Computed values

| Formula | Space group | Case | Method | Volume [Å³/atom] | experiment |
|---|---|---|---|---|---|
| CoTi2Te4 | C2/m, no. 12 | - | r2SCAN meta-GGA | 22.4 | - |
| MnNi5Ga4 | P4/mmm, no. 123 | external pressure of 10 GPa | GGA-PBEsol | 11.3 | - |
| Ti4SnSiN2 | P-6m2 | - | BEEF-vdW | 13.5 | - |
| Ni5Cu7 | P3m1, no. 156 | - | PET-OMat-S (machine-learned potential) | 11.3 | - |
| La6Sb3PSe2 | C2/m, no. 12 | - | r2SCAN meta-GGA | 31.7 | - |
| wolframite-type ZnWO4 | - | - | MACE-MPA-0+D3(BJ) (machine-learned potential) | 11.4 | volume 11.07 Å³/atom (293 K, diffraction) |
| HfCrAl6 | P4/mmm, no. 123 | parallel spins | GGA-PBEsol | 15.5 | - |
| Y3SbO6 | R-3, no. 148 | - | vdW-DF2 | 16.2 | - |
| LaIrPdSb2 | P4/nmm, no. 129 | uniaxial [001] strain of -1.5% | PET-OMAD-S (machine-learned potential) | 22.0 | - |
| Ba2Ni4Sn3Bi | P-4m2, no. 115 | - | HISS | 22.3 | - |
| LiLa2AuO2S2 | P-4m2, no. 115 | - | PBEsol+D3 | 17.2 | - |
| Sc3Pt2Ga | Immm, no. 71 | under biaxial strain of -0.5% in the (010) plane | r2SCAN meta-GGA | 18.7 | - |
| Sb3Se4 | P6_3/m, no. 176 | - | r2SCAN meta-GGA | 28.5 | - |
| InGeP | P3m1 | -1.5% biaxial strain in the (0001) plane | GGA-PBEsol | 24.0 | - |
| PdPt2PTe | P2_1/m, no. 11 | - | rMS-RPBEl | 18.0 | - |
| HfGeW2Si2 | Amm2, no. 38 | - | HSE06 hybrid DFT | 15.4 | - |